DFT results

Formula	Symmetry	Case	Theory	Remark	Result	experimental value
tetragonal tungsten(VI) oxide	#129	at 8 gigapascals	r2SCAN	-	volume per atom 13.5 Å³/atom	WO3 (P4/nmm) at ambient pressure: volume = 13.83 Å³/atom (diffraction)
AuScNI	R3m	-	r²SCAN+D3(BJ)	-	density 8.403 g/cm^3; mean nearest-neighbour distance 2.488 Å; a-axis length 3.624 Å; c lattice constant 19.96 Å; average of the 3 shortest interatomic distances from the Sc site 2.177 Å	-
K4PtNiH4	P4/mmm	-	revTPSS	doubtful: the gap is so narrow that the bands may be crossed or inverted	calculated minimum direct band gap 0.142 eV	-
ordered CsNiCl1.5I1.5	#8	[001] axis strained uniaxially by +0.5%	CHGNet 0.3.0+D3(BJ) (machine-learned potential)	doubtful	strain-induced change in total energy 0.059 meV/atom; uniaxial normal stress (compression negative) 0.121 GPa	-
CdMn5Se	#123	(001) plane strained biaxially by -1.6%	PBEsol	-	out-of-plane strain ε⊥ for the (001) orientation 1.788 %	-
indium(III) oxide	#148	-	PBE+D3	-	energy relative to the R-3c phase 69.63 meV/atom	-
ruthenium aluminide	#123	in the RuNi lattice	PBEsol	without LO-TO splitting	ω_max(Γ) 407 cm^-1	-
BiSbSeTe2	#160	under biaxial strain of +1.5% in the (0001) plane, other dimensions fixed	PET-OMAD-S+D3(BJ) (machine-learned potential)	without LO-TO splitting	ω_max(Γ) 167 cm^-1	-
Ti2TaZrSi4	#47	(100) plane strained biaxially by -2.4%	PET-OMAD-S (machine-learned potential)	-	strain-induced change in total energy 8.986 meV/atom; average in-plane stress (tensile positive) -3.856 GPa	-
InBN2	#156	in the GaBN2 lattice	SCAN	-	electron effective mass m* 0.31 m_e	-
SnSi6C7	#119	(001) plane strained biaxially by -2%	PBE	-	volume per atom 10.9 Å³/atom	-
CuAu-ordered Ga0.5Al0.5N	-	-	GW (G₀W₀@PBE)	-	calculated E_gap 3.82 eV	-
ZnHgCd4S6	#8	-	Stillinger-Weber (force field)	-	B0 64 GPa	-
Hf3Ge3N8	#44	-	HSE06@PBE	-	calculated minimum direct band gap 2.032 eV	-
Ni2CoFe	#51	-	PBEsol	-	volume per atom 10.5 Å³/atom	-
Zn2Cd4S3Se3	#164	-	PBE	doubtful	electronic density of states near the Fermi level (within about 0.4 eV) 0.148 states/eV per atom	-